Simulation summary

At the DFT (r2SCAN) level, La5YGe4 [I4/mcm, tetragonal] shows a density of 6.19 g/cm³, an energy above competing phases of 75 meV/atom, a cohesive energy of 4.78 eV/atom and a states at Fermi level of 0.58 per eV per atom.
At the DFT (r2SCAN) level, Al2SiO5 [C2/c, monoclinic] shows a formation energy of -3.12 eV per atom. When Al2SiO5 (sillimanite, Pnma) is measured, the formation enthalpy is -2586.4 kJ/mol (298 K).
According to DFT (r2SCAN), ZnScO [P3] has a formation energy of -2.20 eV per atom.
According to r2SCAN+U, NiVF4 [Cmmm, orthorhombic] has a volume of 11.8 Å³ per atom.
According to DFT (r2SCAN), Sr2TaP2 [Pnma, orthorhombic] has a volume of 26.2 Å³ per atom.
According to DFT (r2SCAN), Ru2O5 [Cmmm, orthorhombic] has a largest atomic moment of 0.63 μB, a magnetisation of 0.00 T, a size of the spin polarisation at Fermi level of 0.00 % and a lead of parallel spins over the best other order of -23 meV per magnetic atom.
At the PBEsol+DMFT at 600 K with a fixed double counting, paramagnetic level, Ti2TaC3 [Pnma, orthorhombic] shows a paramagnet's gap by DMFT of 0.0 eV, a mass enhancement by DMFT of 1.06, an electronic heat capacity coefficient γ by DMFT, per formula unit of 3.7 mJ/(mol K²), an instantaneous local moment by DMFT of 1.5 μB and a lasting local moment by DMFT of 0.00 μB.
According to DFT (r2SCAN), AuGaHfO3 [R-3m, rhombohedral] has a formation energy of -2.25 eV per atom.
According to DFT (r2SCAN), FeBeSi [P4/nmm] has a theoretical band gap of 0.00 eV.
At the r2SCAN+rVV10 level, NbNF2 [P21/c] shows a density of 4.35 g/cm³, an energy above competing phases of 39 meV/atom and a cohesive energy of 5.77 eV/atom.
At the G0W0 from r2SCAN, with spin-orbit coupling where it matters, at 300 K level, orthorhombic Bi2Se3 [Pnma] (start: r²SCAN, carriers: electrons) shows a density-of-states mass of the electrons by G0W0 of 0.82 mₑ.
At the DFT (r2SCAN) level, TiMo2In [P4mm, tetragonal] shows a formation energy of -0.08 eV per atom.
According to DD-RSH-CAM with spin-orbit coupling, perovskite NaSbO3 [Pnma, orthorhombic] has a theoretical band gap of 4.44 eV. Measurements on NaSbO3 (ilmenite, R-3) find a band gap of 3.6 eV.
According to DFT (r2SCAN), the (113) surface of Cr2SiO4 [Fddd] has a surface energy of 1.10 J/m².
According to DFT (r2SCAN), MgZrN2(100) surface [I41/amd, tetragonal] has a surface energy of 1.31 J/m².
At the r2SCAN+rVV10 level, La4NiSb5 [P-4m2, tetragonal] shows a density of 6.62 g/cm³, an energy above competing phases of 35 meV/atom, a cohesive energy of 4.82 eV/atom and a states at Fermi level of 0.29 per eV per atom.
At the DFT (r2SCAN) level, TlAuS2 [P2/c, monoclinic] (without spin polarization) shows a volume of 26.8 Å³ per atom.
At the derived from r2SCAN and from AFQMC on cohesion (with the RPA's size correction) level, Be2CON2 [Pmc21, orthorhombic] shows a cohesive energy by AFQMC per volume of 0.814 eV/Å³.
At the hybrid DFT (HSE06) level, CuIn3Sb2Te2 [P-4m2, tetragonal] shows a theoretical band gap of 0.56 eV.
According to DFT (r2SCAN), Mn4GaGe3 [R3, rhombohedral] has a net magnetic moment of 0.00 μB per atom.
According to hybrid DFT (HSE06), AuRhS2 [R-3m, rhombohedral] has a theoretical band gap of 1.61 eV.
According to DFT (r2SCAN), YVO4 [P21/c, monoclinic] has a shear modulus of 48 GPa and a Young's modulus of 126 GPa. Experiment gives YVO4 (I41/amd) a Young's modulus of 133 GPa.
According to DFT (r2SCAN), VCuSi [C2/c] has a volume of 12.5 Å³ per atom.
At the DFT (r2SCAN) level, Zr2VB2 [P4/mbm, tetragonal] shows a density of 6.15 g/cm³, an energy above competing phases of 52 meV/atom, a cohesive energy of 6.32 eV/atom and a states at Fermi level of 0.28 per eV per atom.
According to DFT (r2SCAN), GaPO4 [P21, monoclinic] has a formation energy of -2.10 eV per atom. Experiment gives GaPO4 (trigonal, P3121) a formation enthalpy of -1413 kJ/mol.
At the DFT (r2SCAN) level, LiCa3Ni2N3 [Cccm, orthorhombic] (remark: the magnetic order is undecided) shows a net magnetic moment of 0.22 μB per atom.
At the r2SCAN+rVV10 level, cubic N2O4 [Im-3, cubic] (without spin polarization) shows a volume of 12.2 Å³ per atom. Experimentally, N2O4 (Im-3) has a volume of 12.94 Å³/atom (100 K, diffraction).
According to DFT (r2SCAN), ScMnSi [P-62m, hexagonal] has a shear modulus of 74 GPa and a Young's modulus of 176 GPa.
At the DFT (r2SCAN) level, Sc2B3N5 [P21] shows a density of 3.26 g/cm³, an energy above competing phases of 137 meV/atom and a cohesive energy of 6.62 eV/atom.
At the DFT (r2SCAN) level, CoVN2 [Pna21, orthorhombic] shows a formation energy of -0.54 eV per atom.
At the DD-r2SCANH level, hexagonal tungsten bronze-type AlF3 shows a theoretical band gap of 15.07 eV. Experimentally, AlF3 (R-3c) has a band gap of 11.0 eV (approximate value).
At the r2SCAN+D4 level, the (0001) surface of ScOBr [R-3m] shows an ionization potential of 7.14 eV.